Compound & Symmetry & System & Theory & Remark & Result & measured \\
\hline
Mg2SeTe & I-42d & -1.5% biaxial strain parallel to (100) & PET-OMat-S (machine-learned potential) & - & mean lattice thermal conductivity at 300 K 8.446 W/(m K); lattice thermal conductivity across the c axis at 300 K 8.701 W/(m K); lattice thermal conductivity along the c axis at 300 K 7.936 W/(m K); mean lattice thermal conductivity at 300 K with a single isotope of each element 8.737 W/(m K) & - \\
PbGeSi3 & R3m & - & r²SCAN & doubtful; metallic, and in good metals electrons carry most of the heat; the lattice part leaves out scattering by electrons, so may be too high & mean lattice thermal conductivity at 300 K 17.13 W/(m K); lattice thermal conductivity across the c axis at 300 K 23.17 W/(m K); lattice thermal conductivity along the c axis at 300 K 5.049 W/(m K); mean lattice thermal conductivity at 300 K with a single isotope of each element 18.30 W/(m K) & - \\
GaAlN2 & P3m1 & SL with (m, n) = (1, 1) & r²SCAN & - & mean lattice thermal conductivity at 300 K 188.4 W/(m K); lattice thermal conductivity across the c axis at 300 K 214.0 W/(m K); lattice thermal conductivity along the c axis at 300 K 137.4 W/(m K); mean lattice thermal conductivity at 300 K with a single isotope of each element 202.2 W/(m K) & - \\
RbCdP & P-6m2 & - & GGA-PBEsol & doubtful: two programs disagree under PBEsol & mean lattice thermal conductivity at 300 K 1.969 W/(m K); lattice thermal conductivity across the c axis at 300 K 2.368 W/(m K); lattice thermal conductivity along the c axis at 300 K 1.172 W/(m K); mean lattice thermal conductivity at 300 K with a single isotope of each element 1.989 W/(m K) & - \\
zinc-blende magnesia & - & - & r²SCAN & - & mean lattice thermal conductivity at 300 K 123.5 W/(m K); mean lattice thermal conductivity at 300 K with a single isotope of each element 139.4 W/(m K) & MgO (cubic, Fm-3m): thermal conductivity = 37.7 W/(m K) (311 K) \\
ZnMg3O4 & P-6m2 & uniaxial [11-20] strain of +2% & PET-OMAD-S (machine-learned potential) & - & mean lattice thermal conductivity at 300 K 24.70 W/(m K); lattice thermal conductivity across the c axis at 300 K 20.97 W/(m K); lattice thermal conductivity along the c axis at 300 K 32.15 W/(m K); mean lattice thermal conductivity at 300 K with a single isotope of each element 25.65 W/(m K) & - \\
SrHfO3 & R-3 & - & PET-OMat-S (machine-learned potential) & - & mean lattice thermal conductivity at 300 K 6.457 W/(m K); lattice thermal conductivity across the c axis at 300 K 7.274 W/(m K); lattice thermal conductivity along the c axis at 300 K 4.822 W/(m K); mean lattice thermal conductivity at 300 K with a single isotope of each element 6.474 W/(m K) & SrHfO3 (Pnma): thermal conductivity = 5.2 W/(m K) (at 300 K); SrHfO3 (perovskite, Pnma): thermal conductivity = 5.2 W/(m K) (polycrystal, 298 K) \\
Al4As3Sb & Pmm2 & P = 4.5 GPa & PET-OMAD-S+D3(BJ) (machine-learned potential) & - & mean lattice thermal conductivity at 300 K 21.86 W/(m K); mean lattice thermal conductivity at 300 K with a single isotope of each element 22.02 W/(m K) & - \\
GaBAs2 & P-4m2 & P = 9 GPa & PET-OMAD-S+D3(BJ) (machine-learned potential) & - & mean lattice thermal conductivity at 300 K 57.87 W/(m K); lattice thermal conductivity across the c axis at 300 K 64.69 W/(m K); lattice thermal conductivity along the c axis at 300 K 44.23 W/(m K); mean lattice thermal conductivity at 300 K with a single isotope of each element 59.93 W/(m K) & - \\
ZnMgO2 & P4/mmm & P = 10 GPa & PET-OMat-S (machine-learned potential) & - & mean lattice thermal conductivity at 300 K 22.06 W/(m K); lattice thermal conductivity across the c axis at 300 K 22.82 W/(m K); lattice thermal conductivity along the c axis at 300 K 20.53 W/(m K); mean lattice thermal conductivity at 300 K with a single isotope of each element 22.85 W/(m K) & - \\
NaMgHgSb & F-43m & - & r²SCAN & - & mean lattice thermal conductivity at 300 K 0.645 W/(m K); mean lattice thermal conductivity at 300 K with a single isotope of each element 0.647 W/(m K) & - \\
Mg4ZnO5 & I4/m & +1% biaxial strain in the (100) plane & r²SCAN & - & mean lattice thermal conductivity at 300 K 17.47 W/(m K); lattice thermal conductivity across the c axis at 300 K 17.59 W/(m K); lattice thermal conductivity along the c axis at 300 K 17.24 W/(m K); mean lattice thermal conductivity at 300 K with a single isotope of each element 17.98 W/(m K) & - \\
Hg5CdSe3Te3 & P3m1 & - & GGA-PBEsol & doubtful & mean lattice thermal conductivity at 300 K 0.752 W/(m K); lattice thermal conductivity across the c axis at 300 K 0.779 W/(m K); mean lattice thermal conductivity at 300 K with a single isotope of each element 0.754 W/(m K) & - \\
trizirconium tetranitride & R-3m & - & PET-OMAD-S (machine-learned potential) & - & mean lattice thermal conductivity at 300 K 7.610 W/(m K); lattice thermal conductivity across the c axis at 300 K 8.426 W/(m K); lattice thermal conductivity along the c axis at 300 K 5.978 W/(m K); mean lattice thermal conductivity at 300 K with a single isotope of each element 7.708 W/(m K) & - \\
Sr2ZnO3 & Imm2 & - & r²SCAN & - & mean lattice thermal conductivity at 300 K 4.963 W/(m K); mean lattice thermal conductivity at 300 K with a single isotope of each element 4.988 W/(m K) & - \\
hexagonal LiO & P63/mmc & +0.8% biaxial strain in the (10-10) plane & PET-MAD-S 1.6 (machine-learned potential) & - & mean lattice thermal conductivity at 300 K 6.253 W/(m K); lattice thermal conductivity across the c axis at 300 K 6.655 W/(m K); lattice thermal conductivity along the c axis at 300 K 5.450 W/(m K); mean lattice thermal conductivity at 300 K with a single isotope of each element 6.320 W/(m K) & - \\